Calculated properties

According to HSE12s, hexagonal FeGa₂Al₆ (P6̄2m) (remark: doubtful: it relaxed to a cell whose proportions differ from the given one's by over 8%) has a K0 of 73 GPa.
According to PET-OMAD-S (machine-learned potential), monoclinic BaCaV₂O₇ (C2) has a K0 of 62 GPa.
According to GAM, Ga2Al4Sb3As3 (P3m1) has a K0 of 49 GPa.
At the SevenNet-0 (machine-learned potential) level, tetragonal Sr₂Cu₂BiSb (P4̄m2) (in the Ca₂Cu₂BiSb lattice) shows a K0 of 68 GPa.
At the rVV10 level, monoclinic IrPbTe₄ (P2/m) shows a K0 of 49 GPa.
In the lab, C5N4 (R3c) shows a bulk modulus of 4.4 GPa (equation of state under compression). According to PET-MAD-S 1.6+D3(BJ) (machine-learned potential), C5N4 (R3c) has a K0 of 7 GPa.
According to BEEF-vdW, cubic Mg₆MnO₈ (Fm3̄m) has a K0 of 137 GPa.
At the PET-MAD-S 1.6 (machine-learned potential) level, triclinic Ag₅Cd₂ (P1̄) shows a K0 of 76 GPa.
At the MACE-MPA-0 (machine-learned potential) level, CrPt5 (P4/mmm) shows a K0 of 233 GPa.
According to MACE-MPA-0 (machine-learned potential), cubic TiGa₃ (Pm3̄m) (in the TiAl₃ lattice) has a K0 of 114 GPa.
At the GGA-PBEsol level, tetragonal ZnY₂SnN₄ (I4̄2m) shows a K0 of 122 GPa.
According to GGA-PBEsol, PbSn5Se6 (C2/m) has a K0 of 55 GPa.